DFT-HSE06 run on Li2GeO3 [Cmc21] finished: calculated energy band gap = 5.67 eV; vs measured: optical gap = 6.0 eV
r2SCAN+rVV10 run on Ag3AsS4 [Pmn21], neutral Ag vacancy finished: total magnetic moment difference (cell with one vacancy minus perfect cell) = 0.00 μ_B
RPBE run on π-phase Mg3FeAl9Si5 (0001) surface finished: DFT-RPBE adsorption energy E_ads of H = -0.25 eV
r2SCAN+rVV10 run on CuC6O2NH4 [P21/c] finished: density ρ = 2.31 g/cc, formation energy with respect to competing phases = 258 meV per atom, crystal binding energy relative to isolated atoms = 5.25 eV per atom
DFT-r2SCAN run on La6Ir2Pt (2-1-12) surface [P-31m] finished: γ_surf = 0.78 J m-2
r2SCANh run on BaMg26Se27 [Fm-3m] finished: magnetization M = 0.00 μB per atom
DFT-r2SCAN run on TaS4 [P4/mcc] finished: K_0 = 78 GPa
r2SCAN+rVV10 run on monoclinic Cu2GeS3 finished: cell volume per atom = 18.1 Å³ per atom
DFT-r2SCAN run on Nb5Si2As (102) surface [I4/mcm] finished: workfunction = 4.09 eV
DFT-HSE06 run on Nd3NS3 [Pnma] finished: ΔH_f = -2.12 eV per atom
r2SCAN+D4 run on Ge5As2Te8 [P-3m1] finished: interlayer sliding barrier = 2.29 meV Å⁻²
r2SCAN+rVV10 run on LiRhTe2 [P-3m1] finished: ΔH_f = -0.69 eV per atom
r2SCAN, an upper bound run on SrBi2O6 [P-31m] finished: stabilisation energy of the polar phase relative to the non-polar reference = 0.0 meV per atom, ferroelectric switching barrier = 0.0 meV per atom
DFT-r2SCAN run on B19 WIr finished: cell volume per atom = 14.9 Å³ per atom; vs measured: volume = 14.78 Å³/atom (diffraction)
DFT-r2SCAN run on HoZrN2 [R-3m] finished: ΔH_f = -2.02 eV per atom
r2SCAN+rVV10 run on BaMg4Si3 [P4/mmm] finished: crystal elongation from the Wulff construction = 1, ECS flatness = 1.144, fractional area of the dominant set of symmetry-equivalent faces on the Wulff polyhedron = 42 %, weighted surface energy of the Wulff shape = 0.93 J m-2, formation energy at a particle size of 5 nm = -0.179 eV per atom, degree of sphericity of the equilibrium crystal habit = 0.93